Simulation summary

orthorhombic caesium lead triiodide [Cmcm], ε_biax = -0.8% in the (001) plane
functional: r2SCAN
cell volume per atom: 46.5 Å³/atom
observed: unstrained CsPbI3 (Pnma): volume = 44.39 Å³/atom (293 K, diffraction)

tetragonal Sc2Ba2O5 [P4/mmm], at a pressure of 9 GPa
functional: r2SCAN
cell volume per atom: 14.7 Å³/atom

trigonal Mg5PbS4Se2 [P3m1]
functional: PET-OMat-S (machine-learned potential)
cell volume per atom: 25.9 Å³/atom

orthorhombic GeBi2S2Te2 [Imm2]
functional: PBEsol
cell volume per atom: 29.0 Å³/atom

hexagonal ZnCaGe [P6_3/mmc]
functional: HSE06
cell volume per atom: 22.0 Å³/atom

Cu4AlGaO7 [P63/mmc]
functional: PBEsol
remark: doubtful
cell volume per atom: 10.6 Å³/atom

tetragonal bismuth oxytelluride [I4/mmm]
functional: HSEsol
cell volume per atom: 19.5 Å³/atom

monoclinic Rh2Y5O12 [C2/m], at a pressure of 16 GPa
functional: r2SCAN
cell volume per atom: 12.0 Å³/atom

orthorhombic Zn5Au [Amm2]
functional: r2SCAN
cell volume per atom: 14.7 Å³/atom

rhombohedral ordered RuSi0.75Ge0.25 [R3], uniaxial strain ε = +1.2% along [1-100]
functional: r2SCAN
cell volume per atom: 13.4 Å³/atom

monoclinic Cu4AuAg [C2/m]
functional: EAM (force field)
cell volume per atom: 13.9 Å³/atom

triclinic ordered CsAl0.5Ga0.5C2O6 [P-1]
functional: rMS-RPBEl
cell volume per atom: 14.3 Å³/atom